Simulation summary

[r2SCAN] LiC (Immm), (010) surface, 9.6 Å film (remark: doubtful: it includes the strain energy of another functional's geometry): surface formation energy = 0.93 J/m2
[r2SCAN] ThNi (Pnma), (100)-oriented surface, 13.9-Å-thick slab: electronic DOS in a window of about ±0.2 eV centered on the Fermi energy = 0.876 states/eV per atom
[PBE] CaO: cell volume per atom = 14.0 Å^3/atom; vs observed: volume 13.95 Å³/atom (298 K, diffraction)
[r2SCAN] CrB-type CaSi (Cmcm), (001)-oriented surface, 13.5-Å-thick slab: vacuum work function = 3.33 eV
[WC] NbSiC₂ (P3m1), N on the C site (next to 3 Nb and 1 Si), x_N = 25%: electronic DOS in a window of about ±0.4 eV centered on the Fermi energy = 0.389 states/eV per atom
[r2SCAN] FePd (R-3m), (11-20)-oriented surface, 6.8-Å-thick slab: vacuum work function = 4.34 eV
[LDA] tetragonal ZrO₂, P on the O site, 1 of 16 replaced (remark: doubtful: it includes the strain energy of another functional's geometry): substitution energy E_sub = 9.93 eV
[rVV10] Sn₂Ge₆TeSSe₆ (Cm): cell volume per atom = 26.3 Å^3/atom
[PET-OMat-S (machine-learned potential)] ZrSn₂GeSi₂N₈ (Pm) (remark: doubtful: the cell and its end members may not have kept one structure): ΔE_mix vs. Pm Sn₃GeSi₂N₈ and Pm Zr₃GeSi₂N₈ = 12.33 meV/atom
[HSE06] WS₂, Te on the S site in a sheet, 1 of 24 replaced: calculated width of the largest electronic gap close to E_F = 2.507 eV, calculated E_LUMO − E_HOMO = 2.507 eV
[PET-OMat-S (machine-learned potential)] Li₃PS₄ (I-42m), (100)-oriented surface, 8.4-Å-thick slab: surface formation energy = 0.47 J/m2
[PBEsol] ScAlN₂ (P4/mmm): calculated E_g = 0.60 eV
[PBEsol] HfTaTe₄ (P2/m), two-dimensional structure, 2-layer: calculated E_g = 0.00 eV
[PBEsol] In2AlGaP2As2 (C2): ΔE_mix vs. I212121 InGaPAs and I212121 InAlPAs = 1.071 meV/atom
[BLYP] Li₂TaNbO₆ (R3), Zn on the Li site (site 1 of 2), 1 of 8 replaced: calculated width of the largest electronic gap close to E_F = 3.171 eV, calculated E_LUMO − E_HOMO = 0.000 eV
[PBEsol] InGaO₃ (R3c), (11-20)-oriented surface, 7.9-Å-thick slab: surface formation energy = 1.27 J/m2